Fe₃Ni₂Rh (P3m1); PET-OMat-S (machine-learned potential); volume: 12 Å³ per atom
TiVO3 (R-3), -2% biaxial strain in the (0001) plane; PBE (remark: not the ground state); lattice constant a: 4.937 Å; lattice constant c: 14.36 Å; density: 4.826 g/cm³; mean distance to the nearest neighbour: 1.977 Å; shortest distance from Ti to its first shell of neighbours: 1.967 Å; longest distance from Ti to its first shell of neighbours: 2.073 Å
AlInZnO₄ (Imma); PBEsol; theoretical smallest direct gap: 2.133 eV
MoPbSr₂O₆ (Fm3̄m); PBEsol; mean electron mass: 1.54 electron masses
ordered W₀.₂₅Mo₀.₇₅N (P3̄m1); PET-OMAD-S (machine-learned potential); lowest optical phonon at the zone centre (negative if imaginary): 97.21 cm⁻¹
AuLuPF (R3m); PET-MAD-S 1.6 (machine-learned potential); volume: 16 Å³ per atom
Ag₂MgSiS₄ (P1); PBEsol; energy of formation: -0.6 eV per atom
ZnPtAg₂ (P4/mmm); PBEsol; density of states within about 0.2 eV of the Fermi level: 0.329 states/eV per atom
SnNi₂Sc₂S (R3m), +1% biaxial strain in the (0001) plane; LDA; theoretical band gap: 0.0 eV
cubic TiBaO₃, +1.5% shear strain between [110] and [001]; PBEsol; theoretical smallest direct gap: 1.813 eV [experimental value: unstrained TiBaO3 (Pm-3m): band gap = 3.41 eV (thermal gap from high-temperature equilibrium conductivity (above 600 C), conductivity minimum vs PO2)]
MoSnS₄ (P6̄m2), +1.2% biaxial strain in the (0001) plane; r²SCAN+rVV10; volume: 21 Å³ per atom
In₂ScYN₄ (Cm); MACE-MPA-0 (machine-learned potential); volume: 13 Å³ per atom
Cu (Fd-3m); PBEsol; density of states within about 0.2 eV of the Fermi level: 0.314 states/eV per atom
SnRbBr₃ (Pm3̄m); PBE; energy of formation: -1.3 eV per atom
Ti₃YLa₂O₉ (P3̄m1), at 8 GPa; SCAN; density of states within about 0.4 eV of the Fermi level: 0.385 states/eV per atom
Sb₂Te₃, nanosheet, -2% biaxial strain in its plane; r2SCAN; theoretical smallest direct gap: 1.062 eV
MoSTe (R3m), -2.4% biaxial strain in the (0001) plane; optB88-vdW; energy relative to the unstrained cell: 16.22 meV/atom; mean in-plane stress, positive in tension: -5.122 GPa
RbGeI₃ (P2₁/m); PBEsol; volume: 40 Å³ per atom [experimental value: RbGeI3 (Pm-3m): volume = 43.07 Å³/atom (diffraction)]
NbY₂LaO₇ (Cmcm); PBE; lattice constant a: 10.69 Å; lattice constant b: 7.479 Å; lattice constant c: 7.632 Å; density: 5.681 g/cm³; mean distance to the nearest neighbour: 2.108 Å
Si₂CGe (R3m); PBE; density of states within about 0.2 eV of the Fermi level: 0.214 states/eV per atom
MoSnSe₄ (P3m1); LDA (remark: doubtful); density of states within about 0.2 eV of the Fermi level: 0.299 states/eV per atom
In₆Se₅S, nanosheet, +1.2% biaxial strain in its plane; PET-MAD-S 1.6 (machine-learned potential); energy relative to the unstrained cell: 2.151 meV/atom; mean in-plane stress, positive in tension: 0.805 N/m
ordered Sc₀.₈In₀.₂N (C2/m), -1% uniaxial strain along [100]; PET-OMat-S (machine-learned potential); energy relative to the unstrained cell: 1.241 meV/atom; uniaxial stress, positive in tension: -3.356 GPa
WPtSe₄ (P2/m); r²SCAN+rVV10; density of states within about 0.2 eV of the Fermi level: 0.508 states/eV per atom
AgCuAu₂Na₁₂O₈ (Amm2), -1% biaxial strain in the (001) plane; PBE+D3(BJ); theoretical band gap: 1.5 eV
ReThB₄ (Cmmm), +2% biaxial strain in the (001) plane; r2SCAN; volume: 11 Å³ per atom
Fe₄NiMgO₈ (R3m), +1.12% shear strain between [11-20] and [0001]; rigid-ion Morse (force field); energy relative to the unstrained cell: 0.219 meV/atom; shear stress: 0.610 GPa
W₃NbS₈ (P6̄m2), +2.4% biaxial strain in the (0001) plane; PBE+D3(BJ) (remark: doubtful: the average over energy may be far from the value at the Fermi level itself, and can even change the other way); density of states within about 0.4 eV of the Fermi level: 0.192 states/eV per atom
ordered Zn₀.₅Hg₀.₅S (P4̄m2), +1.5% uniaxial strain along [100]; PBE; energy relative to the unstrained cell: 0.904 meV/atom; uniaxial stress, positive in tension: 0.763 GPa
Cu₃Ni₂ (C2/m), -2.4% biaxial strain in the (001) plane; EAM (force field); volume: 11 Å³ per atom
RuZrSr₂O₆ (C2/m); PBEsol; shortest distance from Ru to its first shell of neighbours: 1.973 Å; longest distance from Ru to its first shell of neighbours: 1.974 Å
pentlandite Co₉S₈, +2.25% biaxial strain in the (001) plane; PBEsol; density of states within about 0.4 eV of the Fermi level: 0.492 states/eV per atom